{"compound": "B1 BaO", "method": "rigid-ion Morse (force field)", "shear modulus (Hill average) [GPa]": 29.22, "Young's modulus (Hill average) [GPa]": 74.94, "elastic constant C11 [GPa]": 137.9, "elastic constant C12 [GPa]": 17.12, "elastic constant C44 [GPa]": 17.12, "measured": "shear modulus = 35.37 GPa (rock salt, 298 K, adiabatic, Hill average of single-crystal constants, ultrasonic pulse), C11 = 122 GPa (cubic, single crystal, 298 K), C12 = 48.1 GPa (single crystal, 293 K, ultrasonic), C44 = 34.4 GPa (cubic, single crystal, 298 K)"}
{"compound": "Cd4HgTe5", "space_group": "R3m", "method": "PET-OMat-S (machine-learned potential)", "shear modulus (Hill average) [GPa]": 12.92, "Young's modulus (Hill average) [GPa]": 34.37, "elastic constant C11 [GPa]": 54.89, "elastic constant C12 [GPa]": 25.01, "elastic constant C13 [GPa]": 21.36, "elastic constant C33 [GPa]": 58.54}
{"compound": "PbNi₃S₄", "space_group": "Pmmm", "method": "PET-OMat-S (machine-learned potential)", "shear modulus (Hill average) [GPa]": 12.58, "Young's modulus (Hill average) [GPa]": 35.52}
{"compound": "rhombohedral KNbO₃", "method": "GGA-PBEsol", "shear modulus (Hill average) [GPa]": 48.84, "Young's modulus (Hill average) [GPa]": 130.6, "elastic constant C11 [GPa]": 240.2, "elastic constant C12 [GPa]": 95.82, "elastic constant C13 [GPa]": 73.00}
{"compound": "MoRu2Al", "space_group": "Fm-3m", "system": "on the lattice of NbRu2Al", "method": "PET-MAD-S 1.6 (machine-learned potential)", "shear modulus (Hill average) [GPa]": 78.69, "Young's modulus (Hill average) [GPa]": 208.9, "elastic constant C11 [GPa]": 297.9, "elastic constant C12 [GPa]": 153.8, "elastic constant C44 [GPa]": 83.44, "Poisson's ratio (Hill average)": 0.328}
{"compound": "TiTaNi₂Si₄", "space_group": "P2/m", "method": "MACE-MPA-0 (machine-learned potential)", "shear modulus (Hill average) [GPa]": 69.73, "Young's modulus (Hill average) [GPa]": 183.0}
{"compound": "KIn₂Ga", "space_group": "F-43m", "method": "GGA-PBEsol", "shear modulus (Hill average) [GPa]": 2.83, "Young's modulus (Hill average) [GPa]": 8.25, "elastic constant C11 [GPa]": 41.02, "elastic constant C12 [GPa]": 26.08, "elastic constant C44 [GPa]": 1.28, "Poisson's ratio (Hill average)": 0.456}
{"compound": "KAgMnS2", "space_group": "I-4m2", "method": "PET-OMat-S (machine-learned potential)", "remark": "not the ground state", "shear modulus (Hill average) [GPa]": 7.70, "Young's modulus (Hill average) [GPa]": 21.14, "elastic constant C11 [GPa]": 60.42, "elastic constant C12 [GPa]": 20.92, "elastic constant C13 [GPa]": 14.89, "elastic constant C33 [GPa]": 37.63}
{"compound": "Li₃As", "space_group": "P6₃/mmc", "method": "GGA-PBEsol", "shear modulus (Hill average) [GPa]": 31.62, "Young's modulus (Hill average) [GPa]": 73.26, "elastic constant C11 [GPa]": 91.11, "elastic constant C12 [GPa]": 18.34, "elastic constant C13 [GPa]": 2.16}
{"compound": "CoAgInSb", "space_group": "Pmn21", "method": "PET-OMat-S (machine-learned potential)", "shear modulus (Hill average) [GPa]": 24.17, "Young's modulus (Hill average) [GPa]": 64.64}
{"compound": "GaInAsSb", "space_group": "P3m1", "method": "MACE-MPA-0 (machine-learned potential)", "shear modulus (Hill average) [GPa]": 23.15, "Young's modulus (Hill average) [GPa]": 59.86, "elastic constant C11 [GPa]": 79.07, "elastic constant C12 [GPa]": 36.39, "elastic constant C13 [GPa]": 25.56, "elastic constant C33 [GPa]": 101.4}
{"compound": "CaGe₂", "space_group": "I4/mmm", "method": "PET-OMat-S (machine-learned potential)", "shear modulus (Hill average) [GPa]": 11.10, "Young's modulus (Hill average) [GPa]": 31.04, "energy relative to the R-3m structure [meV/atom]": 186.5, "Poisson's ratio (Hill average)": 0.398, "longitudinal speed of sound in a polycrystal [km/s]": 3.801, "transverse speed of sound in a polycrystal [km/s]": 1.563}
{"compound": "TaSbO₅", "space_group": "Pmc2₁", "method": "MACE-MPA-0+D3(BJ) (machine-learned potential)", "remark": "doubtful", "shear modulus (Hill average) [GPa]": 79.72, "Young's modulus (Hill average) [GPa]": 209.6, "Poisson's ratio (Hill average)": 0.315, "longitudinal speed of sound in a polycrystal [km/s]": 6.760, "transverse speed of sound in a polycrystal [km/s]": 3.514, "elastic Debye temperature [K]": 485.1}
{"compound": "LiI", "space_group": "Fm-3m", "method": "GGA-PBEsol", "shear modulus (Hill average) [GPa]": 15.28, "Young's modulus (Hill average) [GPa]": 37.56, "elastic constant C11 [GPa]": 43.80, "elastic constant C12 [GPa]": 12.75, "elastic constant C44 [GPa]": 15.12, "measured": "shear modulus = 10.89 GPa (NaCl structure, polycrystal, 298 K, Voigt-Reuss-Hill average of single-crystal constants, from single-crystal elastic constants), Young's modulus = 27.45 GPa (NaCl structure, polycrystal, 298 K, Voigt-Reuss-Hill average of single-crystal constants, from single-crystal elastic constants), C11 = 28.5 GPa (NaCl type, 298 K, adiabatic), C12 = 14 GPa (rock salt, single crystal), C44 = 14.15 GPa (295 K, adiabatic constant)"}
{"compound": "Li2Sc2SiGe3O12", "space_group": "P1", "method": "rigid-ion Morse (force field)", "shear modulus (Hill average) [GPa]": 56.69, "Young's modulus (Hill average) [GPa]": 142.2, "Poisson's ratio (Hill average)": 0.254, "longitudinal speed of sound in a polycrystal [km/s]": 6.780, "transverse speed of sound in a polycrystal [km/s]": 3.893, "elastic Debye temperature [K]": 561.9}
{"compound": "Ba₂ZrSnO₆", "space_group": "P4/mmm", "system": "on the lattice of Sr2ZrSnO6", "method": "SevenNet-l3i5 (machine-learned potential)", "shear modulus (Hill average) [GPa]": 99.79, "Young's modulus (Hill average) [GPa]": 252.4, "elastic constant C11 [GPa]": 312.4, "elastic constant C12 [GPa]": 133.1, "elastic constant C13 [GPa]": 98.21, "elastic constant C33 [GPa]": 326.4}
{"compound": "face-centered cubic Ru", "method": "EAM (force field)", "shear modulus (Hill average) [GPa]": 208.9, "Young's modulus (Hill average) [GPa]": 516.3, "energy relative to the hcp structure [meV/atom]": 152.2, "Poisson's ratio (Hill average)": 0.236, "longitudinal speed of sound in a polycrystal [km/s]": 7.179, "transverse speed of sound in a polycrystal [km/s]": 4.220, "measured": "Ru (P63/mmc): shear modulus = 172 GPa, Young's modulus = 412 GPa, longitudinal speed of sound = 6530 m/s; Ru (hcp, P63/mmc): Poisson's ratio = 0.25 (298 K, annealed), transverse speed of sound = 3740 m/s"}
{"compound": "Ta₂NbWSe₈", "space_group": "P-1", "method": "PET-MAD-S 1.6 (machine-learned potential)", "shear modulus (Hill average) [GPa]": 58.38, "Young's modulus (Hill average) [GPa]": 137.4}
{"compound": "SrGeMoO₆", "space_group": "P312", "method": "PET-MAD-S 1.6 (machine-learned potential)", "shear modulus (Hill average) [GPa]": 44.02, "Young's modulus (Hill average) [GPa]": 116.5, "elastic constant C11 [GPa]": 239.6, "elastic constant C12 [GPa]": 124.1, "elastic constant C13 [GPa]": 59.69, "elastic constant C33 [GPa]": 118.2}
{"compound": "Hf3Ta5N8", "space_group": "Pmm2", "method": "PET-OMat-S (machine-learned potential)", "shear modulus (Hill average) [GPa]": 163.8, "Young's modulus (Hill average) [GPa]": 419.4, "Poisson's ratio (Hill average)": 0.281, "longitudinal speed of sound in a polycrystal [km/s]": 6.069, "transverse speed of sound in a polycrystal [km/s]": 3.352, "elastic Debye temperature [K]": 499.2}
{"compound": "MgZr₂N₃Cl", "space_group": "P4/mmm", "method": "AM05", "shear modulus (Hill average) [GPa]": 72.66, "Young's modulus (Hill average) [GPa]": 189.9, "elastic constant C11 [GPa]": 374.7, "elastic constant C12 [GPa]": 84.92, "elastic constant C13 [GPa]": 51.26, "elastic constant C33 [GPa]": 351.3}
{"compound": "LiPt2", "space_group": "Fd-3m", "method": "PET-OMAD-S (machine-learned potential)", "shear modulus (Hill average) [GPa]": 81.13, "Young's modulus (Hill average) [GPa]": 207.5, "elastic constant C11 [GPa]": 230.8, "elastic constant C12 [GPa]": 119.3, "elastic constant C44 [GPa]": 104.3, "Poisson's ratio (Hill average)": 0.279}
{"compound": "KNiO₂", "space_group": "I-42d", "method": "PET-OMat-S (machine-learned potential)", "shear modulus (Hill average) [GPa]": 16.57, "Young's modulus (Hill average) [GPa]": 45.06, "elastic constant C11 [GPa]": 110.5, "elastic constant C12 [GPa]": 40.82, "elastic constant C13 [GPa]": 43.95, "elastic constant C33 [GPa]": 49.32}
{"compound": "SrZnOTe", "space_group": "Cmcm", "method": "SevenNet-l3i5 (machine-learned potential)", "shear modulus (Hill average) [GPa]": 22.38, "Young's modulus (Hill average) [GPa]": 57.88, "Poisson's ratio (Hill average)": 0.293, "longitudinal speed of sound in a polycrystal [km/s]": 3.734, "transverse speed of sound in a polycrystal [km/s]": 2.021, "elastic Debye temperature [K]": 237.9}
{"compound": "NbSi₃CGe₃", "space_group": "R3m", "method": "PET-OMat-S (machine-learned potential)", "shear modulus (Hill average) [GPa]": 18.39, "Young's modulus (Hill average) [GPa]": 51.21, "elastic constant C11 [GPa]": 87.95, "elastic constant C12 [GPa]": 66.59, "elastic constant C13 [GPa]": 67.19, "elastic constant C33 [GPa]": 165.5}
{"compound": "B2 MgY", "space_group": "Pm-3m", "system": "started as CsCl type", "method": "MEAM (force field)", "shear modulus (Hill average) [GPa]": 22.26, "Young's modulus (Hill average) [GPa]": 57.32, "elastic constant C11 [GPa]": 64.83, "elastic constant C12 [GPa]": 35.03, "elastic constant C44 [GPa]": 29.14, "Poisson's ratio (Hill average)": 0.287, "measured": "shear modulus = 26.8 GPa (Voigt average from measured stiffnesses), C11 = 53.3 GPa, C12 = 36.4 GPa, C44 = 39 GPa"}
{"compound": "SnTe", "space_group": "Fm-3m", "system": "on the lattice of GeTe", "method": "GGA-PBE", "shear modulus (Hill average) [GPa]": 33.21, "Young's modulus (Hill average) [GPa]": 88.48, "elastic constant C11 [GPa]": 239.4, "elastic constant C12 [GPa]": 12.14, "elastic constant C44 [GPa]": 9.63, "Poisson's ratio (Hill average)": 0.332, "measured": "unstrained SnTe (Fm-3m): shear modulus = 20.8 GPa (isotropic average of measured elastic constants), Young's modulus = 51.2 GPa (ultrasonic pulse echo), C11 = 112.5 GPa (298 K), C12 = 2.1 GPa (298 K), C44 = 11.72 GPa (298 K), Poisson's ratio = 0.3 (ultrasonic pulse echo)"}
{"compound": "Mg₃Cd₄O₇", "space_group": "R3m", "method": "MACE-MPA-0 (machine-learned potential)", "shear modulus (Hill average) [GPa]": 24.45, "Young's modulus (Hill average) [GPa]": 67.31, "elastic constant C11 [GPa]": 127.8, "elastic constant C12 [GPa]": 61.92, "elastic constant C13 [GPa]": 66.49, "elastic constant C33 [GPa]": 184.9}
{"compound": "Mn₂MgF₆", "space_group": "P-3m1", "method": "SevenNet-0 (machine-learned potential)", "remark": "not the ground state", "shear modulus (Hill average) [GPa]": 21.17, "Young's modulus (Hill average) [GPa]": 59.16, "elastic constant C11 [GPa]": 123.5, "elastic constant C12 [GPa]": 73.89, "elastic constant C13 [GPa]": 87.54, "elastic constant C33 [GPa]": 116.9}
{"compound": "Cd₂ZnCl₆", "space_group": "C2/m", "method": "PET-OMat-S+D3(BJ) (machine-learned potential)", "shear modulus (Hill average) [GPa]": 11.00, "Young's modulus (Hill average) [GPa]": 28.36, "Poisson's ratio (Hill average)": 0.289}
{"compound": "ordered Sc₀.₅In₀.₅N", "space_group": "P4/mmm", "method": "GGA-PBE", "shear modulus (Hill average) [GPa]": 111.5, "Young's modulus (Hill average) [GPa]": 276.5, "elastic constant C11 [GPa]": 354.2, "elastic constant C12 [GPa]": 66.90, "elastic constant C13 [GPa]": 120.1}
{"compound": "zinc-blende CdSe", "space_group": "F-43m", "method": "DFT-LDA", "shear modulus (Hill average) [GPa]": 15.83, "Young's modulus (Hill average) [GPa]": 43.80, "elastic constant C11 [GPa]": 74.56, "elastic constant C12 [GPa]": 56.60, "elastic constant C44 [GPa]": 23.14, "measured": "CdSe (F-43m): Young's modulus = 53 GPa (film, on GaSb (211)B substrate, nanoindentation); CdSe (P63mc): shear modulus = 15.29 GPa (polycrystal, 295 K, from pulse-echo speeds of sound)"}